Simulation summary

Li₂O₅Si₂ (C2/c) was studied in DFT-r2SCAN, where its V/N equals 11.3 Å^3/atom. In the lab, Li2O5Si2 (Ccc2) shows a volume of 11.23 Å³/atom (293 K, diffraction).

Li4Ca3Si2N6 (P-1) was studied in DFT-r2SCAN, where its V/N equals 11.1 Å^3/atom.

Within DFT-PBE, BiOBr (R-3m) (no spin) is found to have a V/N of 25.9 Å^3/atom. In experiments on BiOBr (P4/nmm), the volume is 20.64 Å³/atom (diffraction).

Within DFT-PBE, Ag₂CdTe₅Y₂ (R3m) is found to have a V/N of 33.0 Å^3/atom.

Within DFT-PBE, AlPt₂Sc (Cmcm) is found to have a V/N of 16.3 Å^3/atom.

F₆RbSb (Fm-3m) was studied in DFT-HSE06, where its V/N equals 26.3 Å^3/atom.

Br₂Cl₂Se₁₅ (C2) was studied in r2SCAN+rVV10, where its V/N equals 29.2 Å^3/atom.

Within r2SCAN+rVV10, MnCuP (P42/mmc) is found to have a V/N of 14.3 Å^3/atom.